Simulation summary

When Ra6ThO8 (Fm-3m) is calculated with DFT (r2SCAN), the bulk elastic modulus is 67 GPa.

We ran r²SCAN+rVV10 on MgSi5P2 (P-4m2) and found that its bulk elastic modulus is 88 GPa.

We ran DFT (r2SCAN) on Cs2VSe3 (#63) and found that its bulk elastic modulus is 23 GPa.

We ran r²SCAN+rVV10 on ZrBeAl (P-6m2) and found that its bulk elastic modulus is 121 GPa.

In experiments on ZrSiS (P4/nmm), the bulk modulus is 141 GPa (tetragonal PbFCl-type, high-pressure synchrotron XRD). When ZrSiS (zirconium silicon sulfide) (#129) is calculated with DFT (r2SCAN), the bulk elastic modulus is 133 GPa.

We ran DFT (r2SCAN) on stannite Cu2HgGeS4 (I-42m) and found that its bulk elastic modulus is 77 GPa.

When monoclinic tungsten dioxide (#14) is calculated with r²SCAN+U, the bulk elastic modulus is 238 GPa.

As measured, LiB (P63/mmc) has a bulk modulus of 48 GPa. We ran DFT (r2SCAN) on LiB (lithium monoboride) (#227) and found that its bulk elastic modulus is 127 GPa.

When Li3Hg (#221) is calculated with DFT (r2SCAN), the bulk elastic modulus is 26 GPa.

When Mg3H4O (#156) is calculated with DFT (r2SCAN), the bulk elastic modulus is 29 GPa.

We ran DFT (r2SCAN) on HfZr2TiPt4 (#6) and found that its bulk elastic modulus is 184 GPa.

We ran DFT (r2SCAN) on Si16BC14N (Pmm2) and found that its bulk elastic modulus is 221 GPa.

When Ti3Cu3O (Fd-3m) is calculated with DFT (r2SCAN), the bulk elastic modulus is 168 GPa.

When ScNb4MoB12 (P6/mmm) is calculated with DFT (r2SCAN), the bulk elastic modulus is 280 GPa.

When KBaIn2Nb4O12 (R-3m) is calculated with DFT (r2SCAN), the bulk elastic modulus is 190 GPa.

We ran DFT (r2SCAN) on Ba4CaSb3O12 (#229) and found that its bulk elastic modulus is 132 GPa.